1. NiCuAl (space group Cmcm, orthorhombic): GGA-PBEsol volume 12 Å³ per atom
2. chromium dinitride (space group P6_3/mmc, hexagonal): r2SCAN0 volume 8 Å³ per atom
3. Ca3Tl3SeS2Cl3 (space group Cm, monoclinic), uniaxial strain ε = -1% along [100]: r2SCAN+rVV10 volume 28 Å³ per atom
4. ScInW2O8 (space group P-3m1, trigonal): GGA-PBEsol volume 18 Å³ per atom
5. Ga2NAs (space group P3m1, trigonal): HSE volume 17 Å³ per atom
6. Y4ZrCu (space group P4/mmm, tetragonal): r²SCAN volume 27 Å³ per atom
7. MnRh2Al3 (space group P4/mmm, tetragonal), +1.5% biaxial strain parallel to (001): SevenNet-0 (machine-learned potential) volume 14 Å³ per atom
8. C40 NbSi2 (space group P6222): optB88-vdW volume 15 Å³ per atom [observed: volume 14.60 Å³/atom (diffraction)]
9. tungsten dioxide (space group R3m, rhombohedral): r2SCAN+D3(BJ) volume 11 Å³ per atom [observed: WO2 (P21/c): volume 11.09 Å³/atom (diffraction)]
10. Ca2PdNiZn (space group Imm2, orthorhombic), +3% biaxial strain parallel to (001): HSE12s volume 21 Å³ per atom
11. Cd3Zn2SeS3Te (space group Cm): Stillinger-Weber (force field) volume 25 Å³ per atom
12. Y2Au2Te (space group P-6m2, hexagonal): HSE volume 27 Å³ per atom
13. Ta2Co (space group I4/mcm, tetragonal): GGA-PBEsol volume 15 Å³ per atom [observed: volume 15.49 Å³/atom (diffraction)]
14. Sc2AlN3 (space group Immm, orthorhombic), under 5 GPa: GGA-PBEsol volume 10 Å³ per atom
15. KRbAg2O4 (space group Amm2): AM05 volume 20 Å³ per atom
16. In3AlPAs3 (space group R3m), +3% uniaxial strain along [1-100]: HSE volume 27 Å³ per atom
17. Be2Zn3SSe4 (space group R3m, rhombohedral), under 6 GPa: GGA-PBEsol volume 18 Å³ per atom
18. B2CS (space group I-42d): GGA-PBEsol volume 9 Å³ per atom
19. B2NP (space group Pmn2_1, orthorhombic): GGA-PBEsol volume 9 Å³ per atom
20. AgCuIn2Te4 (space group I-4, tetragonal), under 3 GPa: r2SCAN+SOC volume 30 Å³ per atom
21. LaYO3 (space group C2/m): MACE-MPA-0+D3(BJ) (machine-learned potential) volume 15 Å³ per atom
22. In3AlAs3Sb (space group Pmm2, orthorhombic): HSE volume 28 Å³ per atom
23. NaICl2 (space group P63/mmc): GGA-PBEsol volume 32 Å³ per atom
24. Bi3PS2 (space group Immm): MS1 volume 25 Å³ per atom
25. Cs3F2Br (space group P-3m1, trigonal), -3% biaxial strain parallel to (10-10): GGA-PBEsol volume 31 Å³ per atom
26. IrOI2 (space group Immm, orthorhombic): r2SCAN+D3(BJ) volume 25 Å³ per atom
27. In2GaB6 (space group R-3m, rhombohedral): LDA volume 11 Å³ per atom
28. Rb2PbZnF6 (space group Fm-3m, cubic): r²SCAN volume 17 Å³ per atom
29. Cd6Si2N (space group Fm-3m, cubic): GGA-PBEsol volume 19 Å³ per atom
30. CdZn2S3 (space group I-4m2, tetragonal), +1.5% biaxial strain parallel to (001): vdW-DF-cx volume 22 Å³ per atom
31. B6AsN5 (space group P31m, trigonal): GGA-PBEsol volume 7 Å³ per atom
32. Hf2SiAs3 (space group P-4m2): r²SCAN volume 18 Å³ per atom